Simulation summary

* Sc2CuO4 (I4/mmm): DFT-PBEsol volume 10 Å³/atom
* Co2Fe5Pd3 (P2/m, no. 10): SevenNet-l3i5 (machine-learned potential) volume 13 Å³/atom
* GeCN2 (P6_3/mmc, no. 194): SevenNet-l3i5 (machine-learned potential) volume 14 Å³/atom
* Pb4GeS5 (I4, no. 79): PET-MAD-S 1.6 (machine-learned potential) volume 26 Å³/atom
* Ba2CuSi2O7 (P-42_1m, no. 113): DFT-PBEsol volume 15 Å³/atom; vs experiment: volume = 15.19 Å³/atom (diffraction)
* YRh4Si6 (I-42m): DFT-PBEsol volume 16 Å³/atom
* LiNbO3-type ZnGeO3 (R3c, no. 161), -2.4% equibiaxial strain in (11-20): rigid-ion Morse (force field) volume 9 Å³/atom
* LaY3Si4 (Pm), Amm2 order with 39% unlike pairs: DFT-PBEsol volume 22 Å³/atom